Crystal; Symmetry; System; Method; Remark; Result; measured
gold; Fm3̄m; -; rVV10; -; "D(E) averaged from about 0.2 eV below to about 0.2 eV above E_F 0.298 states/eV per atom; average v_F 13.13 10⁵ m/s; Voigt–Reuss–Hill shear modulus 17.92 GPa; polycrystalline Young's modulus (Hill) 51.48 GPa; C11 148.9 GPa; C12 128.8 GPa"; shear modulus = 27.6 GPa, Young's modulus = 82.7 GPa (wrought), C11 = 192.9 GPa (fcc, single crystal, 298 K), C12 = 162 GPa (cubic, 298 K)
Sn3Si7; R3m; +1.5% biaxial strain in the (0001) plane; TPSS; -; D(E) averaged from about 0.2 eV below to about 0.2 eV above E_F 0.038 states/eV per atom; -
ZrCoN₂; R3̄m; -; DFT-LDA; not the ground state; "D(E) averaged from about 0.2 eV below to about 0.2 eV above E_F 0.718 states/eV per atom; average v_F 2.964 10⁵ m/s; spin polarisation near the Fermi level 48.43 %; maximum local spin moment 0.514 μB"; -
Pt₄GeSi; C2/m; pressure: 1.5 GPa; r²SCAN; -; D(E) averaged from about 0.2 eV below to about 0.2 eV above E_F 0.235 states/eV per atom; -
rock-salt hafnium nitride; -; -; GGA-PBEsol; -; "D(E) averaged from about 0.2 eV below to about 0.2 eV above E_F 0.312 states/eV per atom; average v_F 10.74 10⁵ m/s"; -
Nb2CN; Pmc21; at 4.5 GPa; r²SCAN; -; D(E) averaged from about 0.2 eV below to about 0.2 eV above E_F 0.568 states/eV per atom; -
TiNiGeSi; Pm; uniaxially strained by +2% along [100]; GGA-PBEsol; -; "D(E) averaged from about 0.2 eV below to about 0.2 eV above E_F 0.582 states/eV per atom; elastic strain energy 2.664 meV/atom; uniaxial normal stress (compression negative) 3.305 GPa"; -
Sn2P; I41/amd; +2.25% biaxial strain in the (001) plane; GGA-PBEsol; -; "D(E) averaged from about 0.2 eV below to about 0.2 eV above E_F 0.391 states/eV per atom; elastic strain energy 8.146 meV/atom; half-trace of the in-plane stress tensor (compression negative) 2.530 GPa"; -
cubic perovskite BaRuO3; Pm-3m; -; r²SCAN; -; "D(E) averaged from about 0.2 eV below to about 0.2 eV above E_F 0.244 states/eV per atom; spin polarisation near the Fermi level -50.40 %; maximum local spin moment 1.623 μB"; -
AlB2-type NbB2; P6/mmm; -1.2% biaxial strain in the (0001) plane; vdW-DF-cx; -; "D(E) averaged from about 0.2 eV below to about 0.2 eV above E_F 0.335 states/eV per atom; average v_F 8.448 10⁵ m/s"; -
BaSrZrNbO₆; F4̄3m; -; TPSS; -; D(E) averaged from about 0.2 eV below to about 0.2 eV above E_F 0.205 states/eV per atom; -
Mn₂FeVO₆; P4/mmm; -; GGA-PBEsol; -; "D(E) averaged from about 0.2 eV below to about 0.2 eV above E_F 0.293 states/eV per atom; spin polarisation near the Fermi level -57.04 %; maximum local spin moment 4.419 μB"; -
WMo; Amm2; uniaxially strained by +0.75% along [010]; GGA-PBEsol; -; "D(E) averaged from about 0.2 eV below to about 0.2 eV above E_F 0.537 states/eV per atom; elastic strain energy 1.070 meV/atom; uniaxial normal stress (compression negative) 3.083 GPa"; -
Hf₃S₂Se₂Te₂; C2/m; -; rev-vdW-DF2; doubtful; D(E) averaged from about 0.2 eV below to about 0.2 eV above E_F 0.105 states/eV per atom; -
Sn₂GePb₅; Pmm2; -; r²SCAN; -; D(E) averaged from about 0.2 eV below to about 0.2 eV above E_F 0.183 states/eV per atom; -
Ti₂InN MAX phase; -; uniaxially strained by -1.5% along [0001]; DFT-LDA; -; "D(E) averaged from about 0.2 eV below to about 0.2 eV above E_F 0.566 states/eV per atom; elastic strain energy 1.545 meV/atom; uniaxial normal stress (compression negative) -2.098 GPa"; -